When MgSiO3 post-perovskite [Cmcm] (-1% uniaxial strain along [010]) is calculated with DFT-HSE06, the theoretical smallest direct gap is 7.101 eV. As measured, unstrained MgSiO3 (enstatite, Pbca) has a band gap of 8.8 eV (300 K, normal-incidence specular reflectance).
We ran sX-LDA on CdHgSeTe [Pm] (+0.8% uniaxial strain along [001]) and found that its theoretical smallest direct gap is 0.314 eV.
When Cd2C3 [C2/m] is calculated with rSCAN, the theoretical smallest direct gap is 0.571 eV.
When trigonal RbScSnBr6 [P312] is calculated with DFT-HSE06, the theoretical smallest direct gap is 3.708 eV.
We ran DFT-HSE06 on orthorhombic Al4PSb3 [Amm2] and found that its theoretical smallest direct gap is 0.999 eV.
We ran DSH on HfSn4S6Se4 [P3m1] (-0.75% biaxial strain in the (0001) plane) and found that its theoretical smallest direct gap is 1.995 eV.
We ran CAM-B3LYP on cubic AlB3N4 [P-43m] and found that its theoretical smallest direct gap is 8.366 eV.
We ran HSE06+D3(BJ) on CaHgAsCl [R-3m] and found that its theoretical smallest direct gap is 0.644 eV and its hole mass (harmonic mean over directions) is 0.240 m_e.
When tetragonal CuHg2AlSe4 [I-42m] is calculated with DFT-HSE06, the theoretical smallest direct gap is 0.903 eV and the hole mass (harmonic mean over directions) is 0.208 m_e.
We ran DFT-PBEsol on tetragonal CaHgC4N4S4 [I-4] and found that its theoretical smallest direct gap is 2.613 eV.
We ran mBJ on triclinic Ag4S3O3 [P1] and found that its theoretical smallest direct gap is 0.750 eV.
When hexagonal AgAuAl2O4 [P-6m2] is calculated with DFT-HSE06, the theoretical smallest direct gap is 2.693 eV.
We ran DFT-HSE06 on Ba3Ga2O6 [I4/mmm] (on the lattice of Ba3In2O6) and found that its theoretical smallest direct gap is 2.281 eV.
When trigonal HfSSe [P3m1] (at 2 GPa) is calculated with PBEsol0, the theoretical smallest direct gap is 2.481 eV.
We ran HISS on Ba3PtO4 [I4/mmm] and found that its theoretical smallest direct gap is 3.558 eV.
We ran HLE17 on Sc3InN4 [I4/mmm] and found that its theoretical smallest direct gap is 1.073 eV.
When h-BN [P63/mmc] (+1.2% biaxial strain in the (0001) plane) is calculated with DFT-HSE06, the theoretical smallest direct gap is 5.885 eV. Experimentally, BN (hexagonal (layered), P63/mmc) has a smallest direct gap of 6.42 eV (film, 300 K, photocurrent excitation spectroscopy).
When tetragonal BaCaSbF [P4/nmm] (on the lattice of BaCaAsF) is calculated with DFT-HSE06, the theoretical smallest direct gap is 1.709 eV.
When hexagonal LiBaBi [P63/mmc] is calculated with DFT-PBEsol, the theoretical smallest direct gap is 0.582 eV.
We ran HISS+SOC on monoclinic Li2BiSbO4 [P2/m] and found that its theoretical smallest direct gap is 2.235 eV.
We ran DFT-PBEsol on orthorhombic Ga2AlNP2 [Imm2] (-2% biaxial strain in the (001) plane) (remark: doubtful: the gap is so narrow that the bands may be crossed or inverted) and found that its theoretical smallest direct gap is 0.142 eV.
When In3Ga2P4As [Imm2] (-0.5% biaxial strain in the (001) plane) is calculated with DFT-r2SCAN, the theoretical smallest direct gap is 0.988 eV.
We ran DFT-HSE06 on tetragonal Sc2AlN3 [I4/mmm] (+1% biaxial strain in the (001) plane) and found that its theoretical smallest direct gap is 1.481 eV, its energy relative to the unstrained cell is 2.546 meV/atom and its mean in-plane stress, positive in tension is 3.985 GPa.
We ran optPBE-vdW on SrO3 [Aea2] and found that its theoretical smallest direct gap is 2.167 eV.